Computed values

| Crystal | Space group | Case | Method | Cell volume per atom [Å3/atom] | measured |
|---|---|---|---|---|---|
| CuPt-ordered InGaAs2 | #160 | +2.4% (0001) biaxial strain | PBE | 27.9 | - |
| Ta2NbCrV2C4 | #6 | - | PBE | 11.5 | - |
| MgZn5O6 | #146 | at p = 2 GPa | PBE | 12.1 | - |
| GeSi5N8 | #6 | -3.6% (001) biaxial strain | MACE-MPA-0+D3(BJ) (machine-learned potential) | 10.2 | - |
| diamond cubic Si | Fd-3m | - | MACE-MPA-0 (machine-learned potential) | 20.4 | volume = 20.02 Å³/atom (298 K, diffraction) |
| BaInP | #109 | - | optB86b-vdW | 29.9 | - |
| CuPt-type InGaP2 | - | +1% (0001) biaxial strain | GFN1-xTB (tight binding) | 24.4 | - |
| SnGe2SiO8 | #47 | -1% [010] uniaxial strain | MACE-MPA-0+D3(BJ) (machine-learned potential) | 9.8 | - |
| AgNi2Al | F-43m | at 12 GPa | EAM (force field) | 12.8 | - |
| AgInSn2 | #187 | -2% [11-20] uniaxial strain | r2SCAN | 26.0 | - |
| L12 MnPt3 | - | NM calculation | optB88-vdW | 14.6 | MnPt3 (Pm-3m): volume = 14.83 Å³/atom (diffraction) |
| Ta3AlC2 MAX phase | - | +2.4% (10-10) biaxial strain | r2SCAN | 13.7 | unstrained Ta3AlC2 (P63/mmc): volume = 13.18 Å³/atom (293 K, diffraction) |
| BaSrHfTiO6 | #25 | - | PBE | 13.7 | - |
| Hf3ZrO8 | #38 | - | SevenNet-l3i5 (machine-learned potential) | 11.4 | - |
| Fe3NiCr2O8 | #12 | - | PBE+U | 10.9 | - |
| Zr2W2C3 | #160 | - | PET-OMat-S (machine-learned potential) | 12.8 | - |